Formula & Symmetry & Case & Functional & Remark & Calculated bandgap energy [eV] & measured \\
\hline
ordered Cd$_{0.2}$Hg$_{0.4}$Zn$_{0.4}$S & #44 & biaxially strained by +1.5% in the (010) plane & PBE+D3 & - & 0.65 & - \\
ordered InTe$_{0.25}$Se$_{0.25}$S$_{0.5}$ & #6 & - & HSE06@PBE & - & 1.05 & - \\
Ag1 Na1 O2 & #12 & [010]–[100] shear strain: +4.5% & SCAN & - & 1.03 & - \\
Ga4SbP3As2 & Cm & -2% biaxial strain in the (001) plane & GLLB-SC & - & 0.45 & - \\
WSe3 & P-421m & -0.8% biaxial strain in the (001) plane & PBE+D3(BJ) & doubtful: the gap is so narrow that the bands may be crossed or inverted & 0.07 & - \\
Ti2Se3Te & P-3m1 & on the lattice of Hf2Se3Te & rSCAN & - & 0.00 & - \\
In4Ga3AlN8 & Pm & +2% biaxial strain in the (001) plane & HSE06@PBE & - & 1.46 & - \\
ordered Mg$_{0.5}$Cd$_{0.5}$Se$_{0.25}$Te$_{0.75}$ & #38 & -1% uniaxial strain parallel to [001] & DFT-HSE06 & - & 1.96 & - \\
rhombohedral KAsF$_{6}$ & - & uniaxially strained by +3% along [11$\bar{2}$0], zero transverse strain & HSE06@PBE & - & 7.25 & - \\
Nb$_{2}$CS MAX phase & #194 & - & LAK & - & 0.00 & band gap 0 eV (a metal, no gap) \\
Mg1 O3 Zn2 & #156 & (10$\bar{1}$0) in-plane biaxial strain of +3%, no out-of-plane cell relaxation & HSE06@PBE & - & 2.77 & Mg1 O3 Zn2 (alloy, P63mc): band gap 3.99 eV (film, optical transmission) \\
Ru3Rh2Al5 & P4/mmm & - & DFT-r2SCAN & - & 0.00 & - \\